Simulation summary

Q: What does PBEsol+SOC give for nickel(II) sulfide in Fm-3m, #225?
A: The density of states within about 0.4 eV of the Fermi level is 0.695 states/eV per atom.

Task: estimate the MACE-MPA-0 (machine-learned potential) result for BaSrPtBr in P21/m.
Answer: shear modulus (Hill average) 10.26 GPa, Young's modulus (Hill average) 26.71 GPa, Poisson's ratio (Hill average) 0.302, longitudinal speed of sound in a polycrystal 2.423 km/s, transverse speed of sound in a polycrystal 1.290 km/s and elastic Debye temperature 132.9 K

Task: estimate the rVV10 result for Zr₃SSe₅ in P3m1, #156 (+2% biaxial strain in the (0001) plane, other dimensions held).
Answer: lowest optical phonon at the zone centre (negative if imaginary) 19.25 cm⁻¹

Q: What does PBEsol give for Pb₄Sn₂SeTe₅ in P3m1, #156?
A: The lattice constant a is 4.478 Å, the lattice constant c is 21.95 Å, the density is 7.770 g/cm³ and the mean distance to the nearest neighbour is 3.144 Å.

Task: estimate the LDA (VWN) result for Ti₄N in Cmmm, #65.
Answer: theoretical band gap 0.00 eV

Q: What does LDA give for aluminum tetraoxycarbide in Cmc2₁, #36?
A: The formation energy is -2.57 eV per atom.
Experiment gives it a formation enthalpy of -2303 kJ/mol (powder, 298.15 K, vapour pressure measurements).

Q: What does AM05 give for copper nitride in Pm-3m, #221 (+1.5% uniaxial strain along [111]) (remark: without LO-TO splitting)?
A: The highest zone-center phonon is 672 cm⁻¹.
Experiment gives Cu3N (cubic anti-ReO3, Pm-3m) a highest zone-centre phonon of 629.1 cm⁻¹ (film, FTIR reflectivity and transmissivity).

Task: estimate the r2SCAN result for Nb2WTiC4 in Cm.
Answer: volume 11.1 Å³ per atom

Task: estimate the PBEsol result for delafossite YCuO₂ in R-3m, #166 (+3% shear strain between [11-20] and [1-100]) (remark: without LO-TO splitting).
Answer: highest zone-center phonon 674 cm⁻¹

Task: estimate the PBEsol result for Fr2Cs3RbH6 in Cm.
Answer: shear modulus (Hill average) 7.67 GPa, Young's modulus (Hill average) 18.41 GPa, Poisson's ratio (Hill average) 0.200, longitudinal speed of sound in a polycrystal 2.188 km/s and transverse speed of sound in a polycrystal 1.340 km/s

Q: What does LDA give for In2GaAl2Sb5 in Imm2?
A: The formation energy is -0.12 eV per atom.

Task: estimate the PBEsol result for Ca₂Zn₂SiGe in P-6m2, #187.
Answer: density of states within about 0.2 eV of the Fermi level 0.234 states/eV per atom, shear modulus (Hill average) 44.01 GPa, Young's modulus (Hill average) 105.0 GPa, elastic constant C11 155.8 GPa, elastic constant C12 36.19 GPa and elastic constant C13 31.74 GPa

Task: estimate the PET-MAD-S 1.6 (machine-learned potential) result for In₂Al₂P₃Sb in R3m, #160.
Answer: formation energy -0.41 eV per atom

Q: What does r2SCAN give for Ti₃Ir₂NiAl₃ in P-62m, #189 (+1.5% biaxial strain in the (0001) plane)?
A: The volume is 15.0 Å³ per atom.

Task: estimate the M06-2X result for barium hexafluorostannate in R-3, #148.
Answer: theoretical band gap 11.69 eV

Task: estimate the HSE06 result for NiPdAgIn in Pmmm, #47 (remark: without LO-TO splitting).
Answer: highest zone-center phonon 203 cm⁻¹

Q: What does mTASK give for GaAl2As2Sb in Cm?
A: The hole mass (harmonic mean over directions) is 0.239 m_e.

Q: What does PET-OMAD-S (machine-learned potential) give for Al2B3P5 in Imm2?
A: The elastic Debye temperature is 725.3 K.

Q: What does LDA give for Mg2NiO3 in Immm (-1.5% uniaxial strain along [100])?
A: The magnetic moment is 0.00 μB per atom.

Q: What does r²SCAN+SOC give for Fr₂PdH₆ in Fm-3m, #225?
A: The formation energy is -0.26 eV per atom.

Task: estimate the PBEsol result for Rb₄STe in R-3m, #166.
Answer: bulk modulus 15 GPa

Task: estimate the PBEsol result for Cu₂ZnSiSe₂Te₂ in Fmm2, #42 (-1% uniaxial strain along [001]) (remark: without LO-TO splitting).
Answer: highest zone-center phonon 367 cm⁻¹

Q: What does r2SCAN give for MgInZn2 in Cmmm?
A: The density is 5.934 g/cm³, the mean distance to the nearest neighbour is 2.845 Å, the lattice constant a is 5.691 Å, the lattice constant b is 8.196 Å, the lattice constant c is 3.238 Å and the mean distance from the In site to its 12 nearest neighbours is 2.997 Å.

Q: What does PET-MAD-S 1.6 (machine-learned potential) give for Mg₆CdO₇ in R-3m, #166?
A: The elastic constant C44 is 98.17 GPa, the Poisson's ratio (Hill average) is 0.218, the longitudinal speed of sound in a polycrystal is 8.286 km/s, the transverse speed of sound in a polycrystal is 4.976 km/s and the elastic Debye temperature is 765.5 K.

Task: estimate the PBEsol result for Pd₇Au in C2/m, #12.
Answer: volume 14.9 Å³ per atom

Q: What does Stillinger-Weber (force field) give for HgCd3STe3 in P3m1?
A: The shear modulus (Hill average) is 21.27 GPa, the Young's modulus (Hill average) is 55.36 GPa, the elastic constant C11 is 76.12 GPa, the elastic constant C12 is 33.05 GPa, the elastic constant C13 is 29.77 GPa and the elastic constant C33 is 81.32 GPa.

Q: What does r2SCAN give for hafnium oxide in P4₂/nmc, #137 (+3% biaxial strain in the (110) plane, other dimensions held)?
A: The energy relative to the unstrained cell is 26.11 meV/atom and the mean in-plane stress, positive in tension is 12.19 GPa.

Task: estimate the rigid-ion Morse (force field) result for Sc₂ZnGeO₆ in R3, #146.
Answer: shear modulus (Hill average) 90.84 GPa, Young's modulus (Hill average) 232.1 GPa, elastic constant C11 336.5 GPa, elastic constant C12 134.0 GPa, elastic constant C13 93.74 GPa and elastic constant C33 268.4 GPa

Q: What does r2SCAN give for Nb₃Fe in C2/m, #12?
A: The magnetic moment is 0.30 μB per atom.

Task: estimate the PBEsol result for Al₂B₃N₄Sb in Imm2, #44 (remark: without LO-TO splitting).
Answer: highest zone-center phonon 962 cm⁻¹

Task: estimate the HISS+SOC result for IrSn₂ in Fm-3m, #225.
Answer: density of states within about 0.2 eV of the Fermi level 0.324 states/eV per atom and mean Fermi velocity 8.595 10⁵ m/s

Q: What does r2SCAN give for LaZrBi in P4/nmm, #129?
A: The lowest optical phonon at the zone centre (negative if imaginary) is 61.07 cm⁻¹.